Calculated properties

1. CaBiSbTiO6 [R3, no. 146]: r2SCAN+D3(BJ)-ATM mean atomic volume 14.2 A^3/atom
2. Al6NP5 [Pmm2]: PET-OMat-S (machine-learned potential) mean atomic volume 18.8 A^3/atom
3. Cs2K2Mg4SbAs3 [I4mm, no. 107], (001) biaxial strain, ε = +1.5%: r²SCAN mean atomic volume 31.4 A^3/atom
4. KRhTe2 [P-3m1]: r2SCAN+D3(BJ)-ATM mean atomic volume 27.8 A^3/atom
5. PdAg3Zn4 [P4/mmm, no. 123]: HISS mean atomic volume 15.5 A^3/atom
6. Ti4PtPd [P4/mmm]: PET-OMat-S (machine-learned potential) mean atomic volume 16.1 A^3/atom
7. K2CdGeSe4 [I-4]: HSE mean atomic volume 31.4 A^3/atom
8. HfAgZn2 [F-43m]: HSE mean atomic volume 16.9 A^3/atom
9. BaFe2PAs [I4mm, no. 107], uniaxially strained by -0.75% along [100]: MS-PBEl mean atomic volume 18.5 A^3/atom
10. Pt3Si [I4/mcm, no. 140]: HSE mean atomic volume 14.6 A^3/atom
11. Sr3Ca3Pt3Ag2Au [C2, no. 5]: r²SCAN mean atomic volume 26.3 A^3/atom
12. MgVO3 [Cmcm, no. 63], uniaxially strained by -1% along [001]: r²SCAN mean atomic volume 13.8 A^3/atom [expt.: unstrained MgVO3 (Cmmm): volume = 13.88 Å³/atom (diffraction)]